DFT results

CuSb2GaSe5 (P3m1) / PBE+D3(BJ) / lattice constant a 3.897 Å / lattice constant c 15.31 Å / density 6.364 g/cm³ / mean distance to the nearest neighbour 2.696 Å
ZrTi3Si2Ge2 (Pm), (010) biaxial strain, ε = +0.8% / MACE-MPA-0 (machine-learned potential) / volume 16 Å³/atom
TaVO5 (Pm) / WC (remark: doubtful: it includes the strain energy of another functional's geometry) / formation energy -2.5 eV/atom
tetrataenite (FeNi) / DFT-LDA / net magnetic moment 1.6 μB/atom; vs experiment: Fe0.5Ni0.5 (alloy, Fm-3m): saturation moment per atom = 1.69 μB (experimental value quoted from Swartzendruber et al.)
NbW3S8 (P-6m2) / DFT-LDA (remark: doubtful: it includes the strain energy of another functional's geometry) / formation energy -1.1 eV/atom
Li2NbBiO6 (R-3) / SevenNet-l3i5 (machine-learned potential) / formation energy -1.8 eV/atom
Ni4Si3Ge (Pm), (010) biaxial strain, ε = -3.6% / DFT (PBEsol) (remark: doubtful) / energy relative to the unstrained cell 15.81 meV/atom
CoNiC2 (P4/mmm), on the lattice of CoNiB2 / DFT (PBE) / density of states within about 0.2 eV of the Fermi level 0.600 states/eV per atom / mean Fermi velocity 4.600 10⁵ m/s / spin polarisation near the Fermi level -11.80 % / largest spin moment on one atom 0.719 μB
SnPtS4 (C2/m), biaxially strained by +3% in the (001) plane, cell otherwise fixed / HSE06@PBE / theoretical smallest direct gap 1.878 eV
TaTiN (P4/nmm), +0.5% biaxial strain in the (100) plane / DFT (PBE) / lattice constant c 8.114 Å / density 10.48 g/cm³ / mean distance to the nearest neighbour 2.221 Å / shortest distance from Ti to its first shell of neighbours 2.259 Å / longest distance from Ti to its first shell of neighbours 2.259 Å
Sb4Se3Te3 (P-1), +1% biaxial strain in the (001) plane / r2SCAN+D3(BJ) / longest distance from Se to its first shell of neighbours 3.147 Å / strain normal to the (001) plane -1.025 %
NaAgCl2 (P-3m1) / r2SCAN meta-GGA (remark: doubtful) / hole mass (harmonic mean over directions) 1.531 m_e
ScInN2 (R-3m), (0001) biaxial strain, ε = -1% / MACE-MPA-0 (machine-learned potential) (remark: without LO-TO splitting) / highest zone-center phonon frequency 508 cm-1
YCuAs2 (P4/nmm) / MACE-MPA-0 (machine-learned potential) / volume 19 Å³/atom; vs experiment: volume = 18.67 Å³/atom (293 K, diffraction)
ZrTiN2 (P2/m) / PET-OMAD-S (machine-learned potential) / volume 11 Å³/atom
Cu3BrI2 (Cm), Cm ordered phase / DFT (PBE) / density 5.458 g/cm³ / mean distance to the nearest neighbour 2.557 Å / lattice constant a 7.315 Å / lattice constant b 12.67 Å / lattice constant c 7.301 Å / β of the conventional cell 109.5 °
3R-MoS2 (R3m), (0001) biaxial strain, ε = -1% / PBE+D3(BJ) / volume 17 Å³/atom; vs experiment: unstrained MoS2 (R3m): volume = 17.68 Å³/atom (diffraction)
zinc-blende ZnS (F-43m) / PBEsol+U / theoretical smallest direct gap 2.361 eV; vs experiment: band gap = 3.6 eV (sphalerite)
Al2S3 (R-3c) / DFT (PBE) / theoretical band gap 2.5 eV; vs experiment: Al2S3 (wurtzite): band gap = 4.1 eV (298 K)
InCuO (Cmme) / DFT (PBE) / formation energy -0.5 eV/atom
In3GaAl2N6 (P3m1), (10-10) biaxial strain, ε = +1% / PET-OMat-S (machine-learned potential) / energy relative to the unstrained cell 2.394 meV/atom / mean in-plane stress, positive in tension 2.802 GPa
alpha-quartz GeO2 (P3221) / DFT (PBEsol) / density 4.245 g/cm³ / lattice constant a 4.980 Å / lattice constant c 5.716 Å / shortest distance from Ge to another atom 1.769 Å; vs experiment: density = 4.28 g/cm³ (hexagonal quartz-like), a = 4.972, c = 5.648 Å (quartz type)
CaTiO2S (P4/mmm) / DFT (PBE) / density 3.361 g/cm³ / mean distance to the nearest neighbour 2.213 Å / lattice constant a 3.890 Å / lattice constant c 4.964 Å / mean distance from the S site to its 6 nearest neighbours 2.661 Å
In2GaAlO6 (P-6m2), at 2 GPa / SevenNet-l3i5 (machine-learned potential) / lowest optical phonon at the zone centre (negative if imaginary) 86.25 cm⁻¹
MnS (R-3m) / DFT (PBE) / lattice constant a 3.639 Å / lattice constant c 8.828 Å / density 4.280 g/cm³ / mean distance to the nearest neighbour 2.565 Å; vs experiment: MnS (Fm-3m): density = 4.05 g/cm³ (298 K)
Nb6CN5 (P2/m) / PET-MAD-S 1.6 (machine-learned potential) / bulk modulus 269 GPa
Si (Pm-3m), pressure: 5 GPa / DFT (PBEsol) / volume 15 Å³/atom; vs experiment: Si (Fd-3m) at ambient pressure: volume = 20.02 Å³/atom (298 K, diffraction)
Na3HI2 (P4/mmm) / r2SCAN+D3(BJ) / mean electron effective mass 0.67 m_e
NbWSi4 (F222) / PET-MAD-S 1.6 (machine-learned potential) / bulk modulus 188 GPa
Sr2HfNbO6 (P4/mmm) / MACE-MPA-0 (machine-learned potential) / shear modulus (Hill average) 82.55 GPa / Young's modulus (Hill average) 211.3 GPa / elastic constant C11 262.6 GPa / elastic constant C12 136.3 GPa / elastic constant C13 78.42 GPa / elastic constant C33 330.9 GPa
NaBr2F (P4/mmm) / DFT-LDA / density 3.838 g/cm³ / mean distance to the nearest neighbour 2.391 Å / lattice constant a 3.486 Å / lattice constant c 7.182 Å / mean distance from the Na site to its 4 nearest neighbours 2.465 Å
tetragonal K2SnBr6 (P4/mnc), uniaxial [100] strain of +1% / DFT (PBE) / lattice constant c 11.16 Å / density 3.498 g/cm³ / mean distance to the nearest neighbour 2.842 Å / shortest distance from K to its first shell of neighbours 3.501 Å / longest distance from K to its first shell of neighbours 3.815 Å / mean transverse strain -0.267 %; vs experiment: unstrained K2SnBr6 (phase not stated): density = 3.783 g/cm³